Computed values

optB86b-vdW predicts that YTeSe4 (space group Cmc21) has a magnetic moment per atom of 0.0 μB per atom. r²SCAN+rVV10 predicts that ZrPdBi (space group F-43m) has a crystal density of 9.90 g cm⁻³, an energy relative to competing phases of 141 meV per atom, an atomisation energy per atom of 4.78 eV/atom and a D(EF) of 0.70 per eV per atom. r²SCAN predicts that the (2 0 -1) surface of alpha-WP2 has a work function φ of 5.4 eV. r²SCAN+rVV10 gives CsCaBi (space group P4/nmm) an average volume per atom of 44 Å^3/atom. GGA-PBE predicts that half-Heusler MnPtBi has a crystal density of 11.57 g cm⁻³, an energy relative to competing phases of 181 meV per atom, an atomisation energy per atom of 4.12 eV/atom and a D(EF) of 0.33 per eV per atom. r²SCAN gives LiBaSb (space group P-62m) an average volume per atom of 33 Å^3/atom. When LiBaSb (P63/mmc) is measured, the volume is 31.22 Å³/atom (293 K, diffraction). r²SCAN predicts that the (10-10) surface of LiPt3B (space group P-62m) has a work function φ of 4.2 eV. PBE-D3(BJ) predicts that MFS-type SiO2 at 375 K and 8 bar has a lattice energy relative to the quartz form of 10.4 kJ/mol per T. HSE06+D3 predicts that Be2P2Se6 (space group P-1) has a magnetic moment per atom of 0.0 μB per atom. r²SCAN predicts that RaBa3O4 (space group Pm-3m) (remark: without LO-TO splitting) has an ω_max(Γ) of 190 cm⁻¹. rev-vdW-DF2 predicts that 3R-TaS2 (space group R3m) has a calculated energy gap of 0.0 eV. r²SCAN predicts that CuSc2PS2 (space group R3m) has an E_form of -1.6 eV/atom.